rhombohedral ordered CsBr$_{0.5}$Cl$_{0.5}$ (R-3m) was studied in MACE-MPA-0 (machine-learned potential), where its formation energy equals -2.0 eV/atom.
As measured, Sn3N4 (Fd-3m) has an ionisation energy of 5.9 eV (film). Within DFT (PBE), the beta-tin nitride(0001) surface (slab thickness = 3.5 Å) is found to have an ionization potential (IP) of 6.1 eV.
Experimentally, PbS (Fm-3m) has an electron affinity of 4.6 eV (300 K). The (001) surface of galena (lead sulfide) (Fm-3m) (slab thickness = 8.9 Å) was studied in DFT (PBEsol), where its electron affinity equals 3.6 eV.
Within DFT (PBE), the orthorhombic NbPdSi(001) surface (Pnma) (slab thickness = 11.2 Å) is found to have an electron work function of 4.2 eV.
monoclinic HfSnS$_2$Se$_2$ (Pm) was studied in vdW-DF-C09 (remark: doubtful: it includes the strain energy of another functional's geometry), where its formation energy equals -1.0 eV/atom.
A two-dimensional structure of 3R-niobium diselenide (R3m) (4-layer) was studied in rev-vdW-DF2, where its DOS near E$_F$ (about ±0.2 eV) equals 0.887 states/eV per atom.
Experiment gives SiC (F-43m) a volume of 10.35 Å³/atom (diffraction). Within DFT (r2SCAN), zinc-blende silicon carbide is found to have a V/N of 10 Å3/atom.
The V$_\text{S}$[0] defect in a sheet of tungsten disulfide (WS$_2$) (periodic cell with 36 atoms) was studied in DFT (PBE), where its electron affinity equals 4.4 eV.
The V$_\text{S}$[0] defect in rhombohedral TeSO$_6$ (R-3) (periodic cell with 32 atoms) was studied in DFT (LDA), where its net spin magnetisation per cell equals 5.999 Bohr magnetons and its largest local spin magnetic moment μ$_{spin}$ equals 0.493 Bohr magnetons.
Within DFT (r2SCAN), a neutral Mo vacancy (site 2 of 2) in WMo3N4 (P-6m2) (32-atom cell, from the pure elements) is found to have a ΔE$_f$ of -0.3 eV.
monoclinic LuFeGaO$_4$ (Cm) was studied in vdW-DF, where its V/N equals 13 Å3/atom.
A sheet of MgBrI (P3m1) (1 layer) was studied in PBE+D3(BJ), where its calculated band gap equals 3.6 eV.
Experiment gives AuGa (Pnma) a volume of 17.14 Å³/atom (diffraction). Within PET-OMAD-S (machine-learned potential), orthorhombic AuGa (Pnma) is found to have a V/N of 17 Å3/atom.
Within DFT (r2SCAN), the V$_\text{H}$[0] defect in monoclinic KH$_2$PO$_3$S (Cm) (32-atom simulation cell, with respect to the elemental phases) is found to have a ΔE$_f$ of 2.3 eV.
Within DFT (PBEsol), monoclinic CaSnGeO$_5$ (C2/c) is found to have a density ρ of 5.021 g/cm^3, an average nearest-neighbor distance ⟨d$_{NN}$⟩ of 1.880 Å, a lattice parameter a of 6.786 Å, a unit cell dimension b of 9.113 Å, a length of lattice vector c of 7.265 Å and a lattice parameter β (conventional cell) of 113.5 deg.
Within LAK, C49 titanium disilicide (Cmcm) is found to have a DOS near E$_F$ (about ±0.4 eV) of 0.252 states/eV per atom.
A two-dimensional structure of ordered W$_{0.5}$Mo$_{0.5}$Te$_2$ was studied in DFT (PBE), where its ionization potential (IP) equals 4.8 eV.
Within hybrid DFT (HSE06), the (100) surface of tetragonal scandium tantalate (ScTaO$_4$) (I-4m2) (slab thickness = 5.9 Å) is found to have a calculated min. direct gap of 3.738 eV.
Within DFT (PBEsol), Sb substituting for Ti in rhombohedral BaTiO3 (R3m) (1 in 7) (remark: doubtful) is found to have a substitution energy E$_{sub}$ of 6.1 eV.
Within PBE+D3, the V$_\text{As}$[0] defect in orthorhombic Mg$_3$PAs (Pmm2) (30-atom simulation cell, with respect to the elemental phases) (remark: doubtful: it includes the strain energy of another functional's geometry) is found to have a ΔE$_f$ of 3.4 eV.
Within DFT (PBE), the Cr$_\text{Ru}$ defect (site 2 of 2) in orthorhombic Ru$_3$IrO$_8$ (Cmmm) (site fraction 1/6) is found to have a DOS near E$_F$ (about ±0.4 eV) of 0.564 states/eV per atom, an electron spin polarization in an energy window around E$_F$ of 3.54 %, a net spin magnetisation per cell of 1.39 Bohr magnetons and a largest local spin magnetic moment μ$_{spin}$ of 2.139 Bohr magnetons.
the cubic YPb$_3$(111) surface (Pm-3m) (slab thickness = 14.1 Å) was studied in DFT (PBE), where its electron work function equals 3.7 eV.
Within DFT (PBE), the Cu$_\text{Fe}$ defect in rhombohedral FeNiSi$_4$ (R-3m) (site fraction 1/4) is found to have a DOS near E$_F$ (about ±0.4 eV) of 0.302 states/eV per atom.
In substituting for Cd (site 2 of 2) in Mg2CdZnO4 (Cm) (1 in 4) was studied in r2SCAN+D3(BJ)-ATM+SOC (remark: doubtful: it includes the strain energy of another functional's geometry), where its substitution energy E$_{sub}$ equals 0.5 eV.